Simulation summary

| Formula | Symmetry | Case | Functional | Remark | Result | measured |
|---|---|---|---|---|---|---|
| strontium tin oxide | Imma | - | r2SCAN | doubtful: it includes the strain energy of another functional's geometry | relative total energy (Pnma phase taken as zero) 3.25 meV atom⁻¹ | - |
| Pd3PtSi4 | R3 | - | r2SCAN | - | V/N 14 Å³ per atom | - |
| Ag5CuIn2 | Pmm2 | - | PBEsol | - | V/N 17 Å³ per atom | - |
| As2PbSn | R3m | - | r2SCAN+rVV10 | - | heat of formation 0.0 eV per atom | - |
| BrFNa | I4/mmm | - | PBEsol | - | calculated bandgap 0.8 eV | - |
| LiMnSeTe | Cm | +3% uniaxial deformation along [100], cell otherwise fixed | PBEsol | - | calculated bandgap 0.0 eV | - |
| ordered Sn0.5Si0.5O2 | P63 | biaxially strained by -1% in the (0001) plane | MACE-MPA-0 (machine-learned potential) | - | elastic strain energy 0.596 meV atom⁻¹; mean in-plane normal stress in the tension-positive convention -0.487 GPa | - |
| NiRuSi4 | P4/mmm | - | AM05 | - | heat of formation -0.4 eV per atom | - |
| GaIn2PSb2 | I-4m2 | uniaxial [001] strain of +2% | PBEsol | without LO-TO splitting | highest Γ-point phonon frequency 284 1/cm | - |
| Br2CO3Pb2 | P4/mbm | 5 GPa | PBEsol | - | V/N 18 Å³ per atom | Br2CO3Pb2 (P4/mbm) at ambient pressure: volume = 19.67 Å³/atom (diffraction) |
| PdPtSi4Ti2 | Pm | uniaxial [010] strain of +1% | r2SCAN | - | maximum distance from Ti to its first-shell neighbors 2.846 Å; average Poisson strain -0.421 % | - |
| ordered Sn0.125Si0.375Ge0.5 | P3m1 | - | LDA | - | density of states within about 0.2 eV of the Fermi energy 0.097 states/eV per atom | - |
| tantalum diarsenide | I4/mmm | - | MACE-MPA-0 (machine-learned potential) | - | lowest optical phonon frequency at Γ (imaginary shown as negative) 117.3 1/cm | - |
| AlBN2 | P-6m2 | - | LDA | - | V/N 11 Å³ per atom | - |
| As5Mn3NiSb3 | Pm | - | PBE | not the ground state | density ρ 7.467 g/cm3; average nearest-neighbour interatomic distance 2.446 Å; unit-cell parameter a 5.554 Å; lattice constant b 3.059 Å; length of lattice vector c 12.61 Å; β (conventional cell) 90.94 deg | - |
| Sb2Te3 | - | sheet, -3% biaxial strain in its plane | MACE-MPA-0+D3(BJ) (machine-learned potential) | - | lowest optical phonon frequency at Γ (imaginary shown as negative) 49.18 1/cm | - |
| AuCd-type IrMo | - | uniaxial [010] strain of -1% | r2SCAN | - | maximum distance from Mo to its first-shell neighbors 2.796 Å; average Poisson strain 0.207 % | - |
| Li2O2Pd | Immm | -2.25% uniaxial deformation along [010], cell otherwise fixed | r2SCAN+rVV10 | - | elastic strain energy 3.127 meV atom⁻¹; uniaxial normal stress (compression negative) -3.817 GPa | - |
| BaTi2SnO6 | P4/mmm | - | PBEsol | doubtful | effective mass of electrons 0.61 m_0 | - |
| B1 vanadium(IV) carbide | - | - | AM05 | - | V/N 9 Å³ per atom | volume = 9.14 Å³/atom (diffraction) |
| carborundum | Imm2 | - | GFN1-xTB (tight binding) | - | V/N 12 Å³ per atom | SiC (R3m): volume = 10.36 Å³/atom (diffraction) |
| NiRuSi2 | P21 | biaxially strained by +1.6% in the (100) plane | LDA | - | elastic strain energy 6.873 meV atom⁻¹; mean in-plane normal stress in the tension-positive convention 5.871 GPa | - |
| AgSiY | P-62m | - | PET-MAD-S 1.6 (machine-learned potential) | - | elastic constant C44 62.37 GPa; Poisson's ratio (Hill) 0.244; polycrystalline longitudinal sound velocity 4.981 km/s; transverse sound velocity vt of the polycrystalline aggregate 2.898 km/s; ΘD (elastic) 352.3 K | - |
| tetragonal platinous sulfide | - | biaxially strained by +1.5% in the (001) plane, cell otherwise fixed | PBEsol | - | lowest optical phonon frequency at Γ (imaginary shown as negative) 105.8 1/cm | - |
| MoSi6W2 | C222 | biaxially strained by +1.5% in the (001) plane | MACE-MPA-0 (machine-learned potential) | - | lowest optical phonon frequency at Γ (imaginary shown as negative) 115.3 1/cm | - |
| NiAs-type SnCu | P63/mmc | -4.5% uniaxial strain along [0001], other dimensions held | PET-OMat-S (machine-learned potential) | without LO-TO splitting | highest Γ-point phonon frequency 263 1/cm | - |
| ordered CuS0.5Se0.5 | P4mm | - | LDA | - | incompressibility 54 GPa | - |
| rock-salt ZrS | Fm-3m | - | PBEsol | - | incompressibility 150 GPa | - |
| beta-Ge3N4 | P63/m | - | PBEsol | - | V/N 12 Å³ per atom | - |
| half-Heusler PdSnTi | - | - | PBEsol | - | Poisson's ratio (Hill) 0.326; polycrystalline longitudinal sound velocity 5.091 km/s; transverse sound velocity vt of the polycrystalline aggregate 2.589 km/s; ΘD (elastic) 322.6 K | - |
| wurtzite InSb | P63mc | - | PBE | - | V/N 36 Å³ per atom | InSb (F-43m): volume = 34.12 Å³/atom (diffraction) |
| C2HfSi | P3m1 | - | MACE-MPA-0+D3(BJ) (machine-learned potential) | - | V/N 13 Å³ per atom | - |